Simulation summary

Crystal	Space group	System	observed	Functional	Atomic volume [Å3/atom]
MoCu5	P6322, no. 182	-	-	PET-MAD-S 1.6 (machine-learned potential)	12.3
Pd2Sn	P63/mmc	at 10 GPa	-	PET-OMat-S (machine-learned potential)	16.2
VO2	P3121	-	VO2 (P21/c): volume 9.79 Å³/atom (diffraction)	DFT-PBE	18.7
MgPbO3	R3c, no. 161	at p = 5 GPa	-	DFT-r2SCAN	11.6
Sc3GaO6	R3, no. 146	-	-	DFT-PBEsol	11.8
Pb4S3Se	R-3m	at 1.5 GPa	-	PW91	27.3
Al3AsSb2	I-4m2	-	-	DFT-PBEsol	27.1
rock salt MgO	-	ε_[110] = -0.75%, uniaxial	unstrained MgO (Fm-3m): volume 9.34 Å³/atom (296 K, diffraction)	CHGNet 0.3.0 (machine-learned potential)	9.6
BaSrZrHfO6	Pmmm	-	-	SevenNet-0 (machine-learned potential)	14.8
hexagonal NiSe	P63/mmc	at 3 GPa	NiSe (P63/mmc) at ambient pressure: volume 15.51 Å³/atom (diffraction)	WC	14.9
CoNiAl2	Fm-3m, no. 225	-	-	MACE-MPA-0 (machine-learned potential)	11.8
SbTe	P63/mmc, no. 194	starting from the wurtzite structure	-	DFT-PBEsol	37.3
Ag2Sn3	P-3m1, no. 164	-	-	DFT-PBE	25.3
TlInAs2	P4/mmm, no. 123	-	-	SevenNet-l3i5 (machine-learned potential)	25.6
NiAs-type PtSn	P63/mmc, no. 194	-	volume 19.91 Å³/atom (diffraction)	revPBE	21.1
AuSbO2	R-3m, no. 166	at p = 2.5 GPa	-	MACE-MPA-0 (machine-learned potential)	17.1
MgAu3	Pm-3m, no. 221	-	MgAu3 (Cmcm): volume 16.92 Å³/atom (diffraction)	DFT-r2SCAN	17.3
PdSe2O5	C2/c, no. 15	-	volume 14.49 Å³/atom (193 K, diffraction)	rev-vdW-DF2	14.5
Au3Na5O4	I4/mmm, no. 139	-	-	DFT-PBE	16.4
Cd4S3Te	Cm, no. 8	-	-	PET-MAD-S 1.6 (machine-learned potential)	27.6
LiNbS3	R3c	-1.5% biaxial strain in the (0001) plane	-	DFT-PBE	19.3
WSiC2	P3m1, no. 156	ε_biax = -1.2% in the (10-10) plane	-	DFT-PBE	11.5
RuNiTi2	P4/mmm, no. 123	-	-	RPBE	14.5
antiperovskite La3InN	-	-	volume 26.96 Å³/atom (diffraction)	DFT-PBE	27.1